aluminum monosulfide (AlS) [R3m] by hybrid DFT (HSE06) → computed band gap 2.38 eV
Na2Al2TeS3 [Fmm2] by DFT (r2SCAN) → computed band gap 3.34 eV
Sc₄C₃ [I-43d] by hybrid DFT (HSE06) → computed band gap 1.01 eV
bis(pentafluorophenyl) telluride (C₁₂TeF₁₀) [P2₁] by G0W0 with spin-orbit coupling → computed band gap 5.38 eV
chalcopyrite-type CuPN₂ by r2SCAN+rVV10 → computed band gap 2.09 eV
AuInSe₂ [Fdd2] by hybrid DFT (HSE06) → computed band gap 2.02 eV
PtSbS [P2₁3] by DFT (r2SCAN) → computed band gap 0.00 eV; vs experiment: band gap 0 eV (a metal, no gap)
manganese(II) oxide (MnO) [I-4m2] by hybrid DFT (HSE06) → computed band gap 1.76 eV; vs experiment: MnO (Fm-3m): band gap 3.6 eV
KYO₂ [R-3m] by hybrid DFT (HSE06) → computed band gap 5.62 eV
MgIn₂Se₂S₂ [R-3m] by DD-RSH-CAM with spin-orbit coupling → computed band gap 2.62 eV
Rb₂KMg₃H₉ [R-3m] by hybrid DFT (HSE06) → computed band gap 3.93 eV
SiTeS [C2/m] by hybrid DFT (HSE06) → computed band gap 1.87 eV
MgAl₂Se₂S₂ [R-3m] by hybrid DFT (HSE06) → computed band gap 3.24 eV
Mn2NbS6 [C2/m] by hybrid DFT (HSE06) → computed band gap 0.00 eV
ordered WTe₀.₅Se₁.₅ [P3m1] by hybrid DFT (HSE06) → computed band gap 1.29 eV
rubidium tetrathiomolybdate (Rb₂MoS₄) [Pnma] by hybrid DFT (HSE06) → computed band gap 2.29 eV